Simulation summary

crystal, space group, theory, bulk modulus [GPa], expt.
hexagonal Sb₂Te, "P3̄m1, No. 164", r2SCAN+rVV10, 35, -
rocksalt ScAs, -, r2SCAN+rVV10, 94, -
InNbO4, C2/m, r2SCAN, 165, "InNbO4 (P2/c): bulk modulus 179 GPa (powder, synchrotron X-ray diffraction under pressure)"
VW2C2, R-3m, r2SCAN, 327, -
AgZn2AlSe4, I-42m, r2SCAN+rVV10, 66, -
MgCdBe₂Se₄, "I4̄2m, No. 121", r2SCAN+rVV10, 64, -
PdGe₂, "Pnnm, No. 58", r2SCAN, 113, -
V4W3Al, Pmmm, PBEsol, 232, -
NpRu₆Al₅, "C2/m, No. 12", r2SCAN, 212, -
NaEuIrH₆, "F4̄3m, No. 216", r2SCAN, 43, -
BaCu₂As₂, "I4/mmm, No. 139", r2SCAN+rVV10, 67, -
Hf₃Fe₈Ga, "R3m, No. 160", r2SCAN, 150, -